Calculations on BiSbS3 (space group P2_1/m) with PBE+D3(BJ) yield a mean interlayer d-spacing of 9.105 angstrom.

With LDA, we obtain for the (010) surface of SnGe4STe4 (space group Cm) (6.3 Å film) a valence band maximum below the vacuum level of 5.16 eV.

With LAK, we obtain for HfSnS4 (space group Imma) (remark: doubtful: it includes the strain energy of another functional's geometry) a formation energy per atom of -1.13 eV atom⁻¹.

Calculations on indium(II) telluride (InTe) (space group C2/m) with SevenNet-0 (machine-learned potential) (remark: doubtful: it relaxed to a cell whose proportions differ from the given one's by over 8%) yield a V/N of 31.1 A^3/atom. When InTe (Fm-3m) is measured, the volume is 29.22 Å³/atom (diffraction).

With MACE-MPA-0 (machine-learned potential), we obtain for Hf2ZnHgO6 (space group R3) (remark: doubtful: the cell and its end members may not have kept one structure) a formation energy referenced to the R32 phases of HfZnO3 and HfHgO3 of 6.633 meV atom⁻¹.

Calculations on a neutral Se vacancy in MnSe (space group P-3m1) (36-atom cell) with revTPSS yield a total magnetization of the cell of 0.000 μ_B and a largest local spin magnetic moment μ_spin of 4.083 μ_B.

Calculations on the (010) surface of Sc2GaN3 (space group Immm) (8.9 Å thick) with GGA-PBEsol yield a mean NN distance of 2.150 angstrom, a film thickness t from the outermost nuclear positions of 6.735 angstrom and a closest atom–atom distance of 2.121 angstrom.

With GGA-PBE, we obtain for fcc cobalt metal a lattice parameter along the a axis of 3.515 angstrom. In the lab, it shows a = 3.545 Å (α, fcc, above 422 C).

Calculations on Pt3Zn2Ni (space group C2/m) with MACE-MPA-0 (machine-learned potential) yield a V/N of 14.2 A^3/atom.

Calculations on a neutral Ge vacancy in MgGeP2 (space group I-42d) (32-atom cell, from the pure elements) with GGA-PBE yield an E_form of 2.76 eV.

Calculations on the (11-20) surface of MgZnTe2 (space group R3m) (4.4 Å film) with r²SCAN yield a surface energy per unit area of 0.28 J/m².

Calculations on FeCo2Pt3 (space group P4/mmm) with MACE-MPA-0 (machine-learned potential) (remark: without LO-TO splitting) yield a top zone-centre optical mode of 236 cm-1.

With r²SCAN, we obtain for a two-dimensional crystal of ordered MgBr1.5Cl0.5 a mean NN distance of 2.589 angstrom, a z_max − z_min of the atomic positions of 3.865 angstrom, a lattice parameter along the a axis of 3.761 angstrom, a lattice parameter b of 6.462 angstrom, an average bond length from Cl to its 2 closest atoms of 2.682 angstrom and an average bond length from Br to its 2 closest atoms of 2.606 angstrom.

With TPSS, we obtain for Fe replacing Ru (Fe_Ru) in RuAl2 (space group I4/mmm) (-0.5% biaxial strain in the (001) plane, 1/9 doping) (remark: doubtful) a total magnetization of the cell of 0.296 μ_B and a largest local spin magnetic moment μ_spin of 0.405 μ_B.

With LDA, we obtain for the (001) surface of MgAl (space group Fd-3m) (6.4 Å thick) (remark: doubtful) a D(E) averaged from about 0.2 eV below to about 0.2 eV above E_F of 0.537 states/eV per atom.

Calculations on a neutral Ti vacancy (V_Ti) (site 2 of 2) in ordered Hf0.5Ti0.5N (space group P2/m) (24-site supercell) with GGA-PBE yield an avg. 1NN radial relaxation around the defect (+ outward, − inward) of 0.091 angstrom and a max. displacement of host atoms of 0.123 angstrom.

Calculations on the (11-20) surface of ordered In0.5Ga0.5P (space group P3m1) (6.0 Å thick) with r²SCAN+D3(BJ) yield a valence band maximum below the vacuum level of 5.73 eV.

With SevenNet-0 (machine-learned potential), we obtain for the (11-20) surface of Al2NP (space group P3m1) (6.9 Å thick) a surface energy per unit area of 0.59 J/m².

Calculations on a two-dimensional crystal of MoCrO5S (space group Pm) (1-layer) with HSEsol (remark: doubtful) yield a theoretical minimum direct energy gap of 2.400 eV.

With GGA-PBEsol, we obtain for the (0001) surface of tripotassium phosphide (K3P) (space group P6_3/mmc) (20.3 Å thick) (remark: doubtful: it includes the strain energy of another functional's geometry) a surface energy per unit area of 0.24 J/m².

Calculations on the (0001) surface of GaAlO3 (space group R-3) (8.9 Å thick) with GGA-PBE yield a theoretical minimum direct energy gap of 3.455 eV. Measurements on GaAlO3 (alloy, R-3c) find a band gap of 6.45 eV (film, XPS energy-loss onset).

Calculations on a two-dimensional crystal of ordered In0.75Ga0.25Se (space group Cm) (1-layer) with PBE+D3(BJ) (remark: doubtful) yield an E_vac − E_CBM of 4.41 eV.

Calculations on lanthanum orthoantimonate (LaSbO4) (space group Cmc2_1) with r²SCAN (remark: doubtful) yield a hole effective mass (harmonic mean over directions) of 1.962 m₀.

With HSE, we obtain for Sb replacing Pb (Sb_Pb) in PbSi2N4 (space group I-42d) (1 of 4 replaced) (remark: doubtful: the moment doesn't fit the electron count, so bands are partly filled on this k-mesh) a theoretical largest energy gap near the Fermi level of 1.043 eV, a theoretical energy gap between occupied and unoccupied states of 0.000 eV, a total magnetization of the cell of 0.748 μ_B and a largest local spin magnetic moment μ_spin of 0.114 μ_B.